Computed values

According to r²SCAN, ordered ZrSe1.5S1.5 (Pm, #6) has a me* of 0.44 m0. At the r²SCAN+rVV10 level, Bi2Br3Cl3 (P3) shows a ρ_calc of 5.44 g/cm³, a decomposition energy ΔEd (compound minus competing phases) of 22 meV atom⁻¹ and an atomization energy per atom of 2.68 eV per atom. According to r²SCAN, CuPtAsS2 (Cmc21) has an E_form of -0.48 eV per atom. At the r²SCAN+rVV10 with independent particles and HSE06's gap, where absorption reaches 1 per μm level, Rb4Hg3Sn3F18 (C2/m) (remark: by direct transitions alone, 0.15 eV above the indirect gap) shows an E(α = 1 μm⁻¹) of 3.56 eV. At the r²SCAN level, HfSn2O4 (P2_1/c, #14) shows a calculated band gap of 2.28 eV. At the r²SCAN level, Zr4InC3 (R-3m, #166) shows an average volume per atom of 15.7 Å^3/atom. According to r²SCAN+rVV10, Y3O4Br (Cmcm, #63) has an E_form of -3.67 eV per atom. According to a calculation of masses (PBEsol's bands fitted to HSE06's, with spin-orbit coupling), ZrSe2S (P2_1/m, #11) (carriers: electrons) has a HSE06 minimum direct CB1–CB2 splitting near the CBM of 0.14 eV and a min[E_CB2(k) − E_CB1(k)] for k near the CBM (HSE06, up to 5 eV) of 0.14 eV. According to HSE06 with spin-orbit coupling, Ag2HgTeI2 (Cmc21) has a valley splitting energy at the top of the valence band with the HSE06 hybrid functional of 0.000 meV and an offset of the smallest direct gap above the band gap from the HSE06 hybrid functional with spin-orbit interaction of 0.07 eV. At the HSE06, of the electrons alone, at long wavelengths level, LuNbO4 (I4_1/amd, #141) shows an optical anisotropy Δn of 0.125 and a n of 1.909. In the lab, MnS (Fm-3m) shows a volume of 17.82 Å³/atom (diffraction). At the HSE06+D3 level, alpha-MnS (Fm-3m, #225) shows an average volume per atom of 16.7 Å^3/atom. According to HSE06, on the structure from r²SCAN+rVV10, CsLi2Cl3 (Pbcn, #60) has a HSE06 electronic dielectric constant of 2.49.